First-principles data

formula; symmetry; case; lab value; functional; remark; mean atomic volume [Å³ per atom]
MgCdZnS3; P3m1; +2.4% biaxial strain in the (0001) plane; -; PET-OMat-S+D3(BJ) (machine-learned potential); -; 22.9
ordered In0.5Ga1.5O3; No. 146; (0001) biaxial strain, ε = -1%; -; PET-OMAD-S (machine-learned potential); -; 10.3
PdTeSe; No. 14; +0.8% [001] uniaxial strain; -; PBEsol; doubtful: this method may have relaxed the cell to another structure than the given one; 22.1
m-ZrO2; -; -; volume 11.72 Å³/atom (diffraction); PBEsol; -; 11.6
wurtzite CdS; No. 186; -2.4% [0001] uniaxial strain; unstrained CdS (P63mc): volume 25.12 Å³/atom (diffraction); Stillinger-Weber (force field); -; 24.5
ordered Sr0.5Ca0.5RuO3; No. 38; -; -; MACE-MPA-0 (machine-learned potential); -; 12.1
byströmite (MgSb2O6); -; -; volume 10.97 Å³/atom (diffraction); r2SCAN; -; 11.2
Ti3Hf2C2N3; No. 44; (001) biaxial strain, ε = +2%; -; PBE; -; 11.1